DFT results

crystal	symmetry	method	result	observed
TaRbO3	R-3	DFT (PBEsol)	θ_D from elastic constants 300.6 K	-
Sb2Te2Se	Immm	r2SCAN meta-GGA	atomic volume 31.7 A^3/atom	Sb2Te2Se (R-3m): volume = 30.32 Å³/atom (302 K, diffraction)
Co4Ru3Ni	C222	HSE06 hybrid DFT	calculated bandgap 0.00 eV	-
ScGeNO2	Imma	HSE06 hybrid DFT	density ρ 5.468 g cm⁻³; average nearest-neighbor distance ⟨d_NN⟩ 1.947 Å; a 5.187 Å; unit-cell parameter b 7.346 Å; c-axis lattice parameter 5.215 Å; Sc-site bond length averaged over the 11 nearest neighbours 2.582 Å	-